Computed values

Compound & Space group & Case & expt. & Method & Remark & Result \\
\hline
3R-silver indium oxide & - & - & a = 3.277, c = 18.878 Å (diffraction) & GGA-PBEsol & - & lattice constant a 3.286 angstrom; lattice constant c 18.82 angstrom; ρ 7.213 g/cm³; average nearest-neighbor distance ⟨d$_{NN}$⟩ 2.090 angstrom; closest atom–atom distance 2.059 angstrom \\
Cd2Zn8TeS5Se4 & Pm & - & - & GGA-PBEsol & doubtful: it includes the strain energy of another functional's geometry & mixing energy relative to CdZn$_{4}$S$_{3}$Se$_{2}$ and CdZn$_{4}$Te$_{3}$Se$_{2}$ in the Cm structure 2.053 meV atom⁻¹ \\
chalcopyrite silver indium diselenide & - & neutral vacant silver site ($\mathrm{Va_{Ag}}$), 32-site supercell & undoped AgInSe2 (I-42d): band gap = 1.2 eV (polycrystal, 295 K, optical transmittance) & r²SCAN & - & calculated maximum gap around the Fermi energy 0.629 eV; calculated gap between the highest occupied and lowest unoccupied levels 0.000 eV \\
cubic lead difluoride(111) slab & - & film thickness 10.4 Å & bulk PbF2 (cubic, Fm-3m): band gap = 5.0 eV & DFT-LDA & - & calculated smallest valence-to-conduction band gap at the same k-point 4.165 eV \\
B2 TiCo & Pm-3m & - & - & vdW-DF & - & magnetic moment per atom 0.36 μB/atom \\
molybdenum mononitride & P6$_{3}$/mmc, hexagonal & - & - & r²SCAN & - & DOS near E$_{F}$ (about ±0.4 eV) 0.413 states/eV per atom \\
CuPt-ordered AlGaAs$_{2}$(11$\bar{2}$0) slab & - & film thickness 6.0 Å & - & GGA-PBEsol & - & valence band maximum below the vacuum level 5.21 eV \\
Zr2TaC2N & I4/mmm & Sn substituting for Zr, 1 in 10 & - & TPSS & - & DOS near E$_{F}$ (about ±0.4 eV) 0.282 states/eV per atom \\
Li3In & I4/mmm & neutral Li vacancy (site 1 of 2), 32-atom cell & - & r²SCAN & - & mean outward displacement of first-shell atoms from the defect site -0.058 angstrom; largest displacement of a host atom 0.136 angstrom \\
gallium(III) antimonide & - & film, in (110) orientation,, around 9 angstroms thick, outermost antimony swapped out for bismuth & - & GGA-PBEsol & - & conduction band minimum below the vacuum level 3.81 eV \\
RhSn & P213 & (001) surface, 5.1 Å film & - & GGA-PBEsol & - & electron work function 4.46 eV \\
WTiRu2O8 & Cmm2 & - & - & GGA-PBE & - & bulk modulus B$_{0}$ 240 GPa \\
lutetium trifluoride(10$\bar{1}$0) slab & P$\bar{3}$m1, trigonal & film thickness 13.4 Å & - & HSE06@PBE & - & valence band maximum below the vacuum level 11.17 eV \\
AlGaNAs(11$\bar{2}$0) slab & P3m1, trigonal & film thickness 5.3 Å & - & GGA-PBEsol & - & average nearest-neighbor distance ⟨d$_{NN}$⟩ 2.003 angstrom; film thickness t from the outermost nuclear positions 4.537 angstrom; closest atom–atom distance 1.810 angstrom \\
GeHf2O6 & C222 & - & - & GGA-PBEsol & doubtful & harmonic mean of the directional hole effective masses 2.748 m_0 \\
gallium monosulfide & R$\bar{3}$m, rhombohedral & freestanding sheet, 1 ML & GaS (3-layer polytype, R-3m): band gap = 2.55 eV (film, room-temperature photoluminescence) & LDA (VWN) & - & calculated energy band gap 2.31 eV \\
TaNbVN3 & P3 & neutral V vacancy, 36-atom cell & - & GGA-PBEsol & - & mean outward displacement of first-shell atoms from the defect site 0.073 angstrom; largest displacement of a host atom 0.079 angstrom \\
Pb5S4Se & I4/mmm & - & - & RPBE & doubtful: the gap is so narrow that the bands may be inverted & harmonic mean of the directional hole effective masses 0.104 m_0 \\
Sb$_{2}$RuFeO$_{6}$ & R3, rhombohedral & - & - & MACE-MPA-0 (machine-learned potential) & - & elastic constant C$_{11}$ 104.1 GPa; elastic constant C$_{12}$ 72.53 GPa; elastic constant C$_{13}$ 11.83 GPa; elastic constant C$_{33}$ 71.70 GPa; elastic constant C$_{44}$ 10.80 GPa; highest Γ-point phonon frequency of the simulation cell 598.5 cm^-1 \\
cristobalite-type boron orthophosphate & - & silicon-for-boron substitution ($\mathrm{Si_{B}}$), 1 of 5 replaced & - & r²SCAN & - & lattice constant a 4.569 angstrom; lattice constant c 6.584 angstrom; doped-site bond distance d$_{avg}$, averaged over the 4 nearest neighbours 1.762 angstrom; change in average atomic volume 8.792 % \\
AlSc$_{2}$N$_{3}$(10$\bar{1}$0) slab & P$\bar{3}$m1, trigonal & film thickness 13.4 Å & - & DFT-LDA & - & conduction band minimum below the vacuum level 3.46 eV \\
Sn$_{4}$S$_{5}$Se$_{2}$Te & Cm, monoclinic & phosphorus-for-selenium substitution ($\mathrm{P_{Se}}$), 1 of 4 replaced & - & SevenNet-l3i5 (machine-learned potential) & - & substitutional energy 1.20 eV \\
disilicon carbide(001) slab & Fd$\bar{3}$m, cubic & film thickness 10.1 Å & - & r²SCAN & - & surface formation energy 0.57 J/m² \\
Fe$_{3}$Mn$_{2}$(001) slab & Immm, orthorhombic & film thickness 18.8 Å & - & GGA-PBE & doubtful & average nearest-neighbor distance ⟨d$_{NN}$⟩ 2.433 angstrom; film thickness t from the outermost nuclear positions 17.30 angstrom; closest atom–atom distance 2.353 angstrom \\